Calculated properties

compound & space group & theory & shear modulus μ [GPa] & Young's modulus of elasticity [GPa] & Poisson's ratio (μ) & density [g/cc] & hydrostatic bulk modulus [GPa] & universal elastic anisotropy index & expt. \\
\hline
Ca5Cu2Sn5 & Immm & r2SCAN & 29.4 & 73.6 & 0.25 & 4.99 & 48.9 & 0.54 & - \\
Cr & Im-3m & r2SCAN & 122 & 266 & 0.09 & 6.65 & 108 & 0.12 & shear modulus = 115 GPa (bcc, polycrystal), Young's modulus = 280 GPa (293 K), Poisson's ratio = 0.21 (polycrystal, 295 K), density = 7160 kg/m³ (300 K), bulk modulus = 160.2 GPa \\
SrMg3Ag2 & P6/mmm, No. 191 & r2SCAN & 20.9 & 54.0 & 0.29 & 4.30 & 42.1 & 0.23 & - \\
ScWRh6 & P4/mmm, No. 123 & r2SCAN & 147 & 369 & 0.26 & 12.2 & 251 & 0.40 & - \\
Pd5Ag3 & Fmmm, No. 69 & r2SCAN & 48.6 & 132 & 0.35 & 11.3 & 151 & 1.1 & - \\
ZnGa2SiAs4 & I-42m, No. 121 & r2SCAN & 48.1 & 119 & 0.23 & 5.00 & 74.6 & 0.45 & - \\
Sr3Ga4Sn2 & C2/m, No. 12 & r2SCAN & 35.0 & 83.4 & 0.19 & 5.19 & 43.1 & 0.42 & - \\
Sr4InS5 & I4, No. 79 & r2SCAN+rVV10 & 30.6 & 77.2 & 0.26 & 3.93 & 53.7 & 0.77 & - \\
Ti3VIr2 & P-3m1, No. 164 & r2SCAN & 91.5 & 239 & 0.31 & 10.9 & 206 & 0.02 & - \\
rhombohedral barium cyanamide & - & r2SCAN & 9.0 & 25.1 & 0.39 & 3.68 & 33.1 & 4.1 & BaCN2 (orthorhombic, Pn21a or Pnma): density = 3.11 g/cm³ (single crystal, X-ray density, X-ray diffraction); BaCN2 (tetragonal, I4/mcm): bulk modulus = 69 GPa (powder, 300 K, high-pressure synchrotron X-ray diffraction in diamond anvil cell) \\
SrCF & C2/m, No. 12 & r2SCAN & 18.3 & 49.6 & 0.36 & 3.71 & 56.3 & 7.3 & - \\
Mn4Al13Si4 & F-43m, No. 216 & r2SCAN & 74.4 & 181 & 0.22 & 3.64 & 106 & 0.08 & - \\
Ba3Ca2Ag3 & Cmcm & r2SCAN & 8.9 & 23.2 & 0.31 & 4.52 & 20.2 & 0.78 & - \\
Sc8As4Se3 & C2/m, No. 12 & r2SCAN & 53.7 & 132 & 0.23 & 4.65 & 81.7 & 0.45 & - \\
Rh5ZnAl4 & P4/mmm, No. 123 & r2SCAN & 116 & 295 & 0.27 & 8.65 & 211 & 0.01 & - \\
C6H8AgBrN2 & P2_1/c, No. 14 & r2SCAN+rVV10 & 5.4 & 14.5 & 0.35 & 2.55 & 15.2 & 1.6 & - \\